Crystal, Symmetry, Case, Theory, Remark, Highest optical phonon frequency at Γ [cm⁻¹], expt.
AsTe, Fm-3m, -, rev-vdW-DF2, without LO-TO splitting, 134, -
CdCu3O4, Cm, -, PET-OMat-S (machine-learned potential), without LO-TO splitting, 458, -
ordered Ta₀.₅Nb₀.₅C, Pm, -, PET-OMAD-S (machine-learned potential), without LO-TO splitting, 754, -
Ba₂TiSnO₆, Fm-3m, in the unit cell of Ba₂ZrSnO₆, GGA-PBEsol, without LO-TO splitting, 656, -
ordered In₀.₅Ga₀.₅P₀.₅As₀.₅, P-4m2, "biaxial ε_∥ = -0.75%, (001) plane", LDA, without LO-TO splitting, 354, -
Cu₄NH, P-43m, "biaxial ε_∥ = -2.4%, (001) plane", GGA-PBEsol, without LO-TO splitting, 1399, -
Sn₄PbSTe₄, R3m, -, SevenNet-0 (machine-learned potential), without LO-TO splitting, 169, -
TaMo₂, P-3m1, -, GGA-PBEsol, without LO-TO splitting, 232, -
rutile-type zirconium oxide, P4₂/mnm, "biaxial ε_∥ = +1.2%, (001) plane", GGA-PBEsol, without LO-TO splitting, 748, "unstrained ZrO2 (monoclinic, P21/c): highest zone-centre phonon 753 cm⁻¹ (powder, Raman spectroscopy)"
Sr2TiFeO6, P4/mmm, -, GGA-PBEsol, without LO-TO splitting, 709, -
lanthanum borate, Pnma, under an applied pressure of 6 GPa, GGA-PBEsol, without LO-TO splitting, 1384, -
SrCa2F6, P-3m1, "-3.6% biaxial strain in the (0001) plane, other dimensions held", GGA-PBEsol, without LO-TO splitting, 418, -
In₂CO₃, P6₃/mcm, -, MACE-MPA-0 (machine-learned potential), without LO-TO splitting, 1182, -
cadmium(II) fluoride, -, "atomically thin sheet, uniaxial strain of +0.8% parallel to the shortest primitive vector", RPBE, without LO-TO splitting, 315, -
tungsten trisulphide, Pm-3m, "biaxial ε_∥ = +2.4%, (111) plane", GFN1-xTB (tight binding), without LO-TO splitting, 407, -
Cs₂SnClI₅, I4mm, -, GGA-PBE, without LO-TO splitting, 248, -
Al₃P₂As, P3m1, uniaxially strained by +1% along [0001], GGA-PBE, without LO-TO splitting, 450, -
tantalum phosphide, P-6m2, in the unit cell of MoP, GGA-PBE, without LO-TO splitting, 411, "unstrained TaP (I41md): highest zone-centre phonon 411 cm⁻¹ (single crystal, Raman at room temperature)"
lithium iron nitride, Ibam, -, MACE-MPA-0 (machine-learned potential), without LO-TO splitting, 530, -
ordered Ge₀.₂Si₀.₈, R3m, -, GGA-PBEsol, without LO-TO splitting, 495, -
CaHfAs2, R-3m, -, MACE-MPA-0 (machine-learned potential), without LO-TO splitting, 207, -
BO₂N, -, "atomically thin sheet, in-plane uniaxial ε = -0.5%, ⊥ shortest lattice translation", SevenNet-0 (machine-learned potential), without LO-TO splitting, 1046, -
ordered Si₀.₅Ge₀.₅, P6₃mc, -, PET-OMAD-S (machine-learned potential), without LO-TO splitting, 478, "Si0.5Ge0.5 (diamond-type random alloy, Fd-3m): highest zone-centre phonon 490 cm⁻¹ (film, 300 K, Raman scattering)"
ordered Ba₀.₅Sr₀.₅O, R-3m, "biaxial ε_∥ = -1.5%, (0001) plane", PBEsol+D3(BJ), without LO-TO splitting, 430, -
tetragonal barium titanium oxide, P4mm, under +1.8% shear between [110] and [001], GGA-PBEsol, without LO-TO splitting, 533, "unstrained BaTiO3 (P4mm): highest zone-centre phonon 515 cm⁻¹ (single crystal, Raman)"
ordered In₀.₅Al₀.₅As₀.₅Sb₀.₅, Pmm2, uniaxially strained by +3.6% along [001], GGA-PBEsol, without LO-TO splitting, 324, -
ordered Mg₀.₂₅Cd₀.₅Zn₀.₂₅Te, Pm, -, GGA-PBEsol, without LO-TO splitting, 259, -
Fe₃CoPdNi, P4mm, -, MACE-MPA-0 (machine-learned potential), without LO-TO splitting, 217, -
TiCo6Al6, P6/mmm, -, SevenNet-l3i5 (machine-learned potential), without LO-TO splitting, 432, -
PbZnSSe, P3m1, on the lattice of CdZnSSe, GGA-PBE, without LO-TO splitting, 356, -
Hg₃S₂Te, P3m1, -, PET-OMAD-S (machine-learned potential), without LO-TO splitting, 272, -
ordered ZrS₁.₅Se₀.₅, Imm2, -, MACE-MPA-0 (machine-learned potential), without LO-TO splitting, 304, -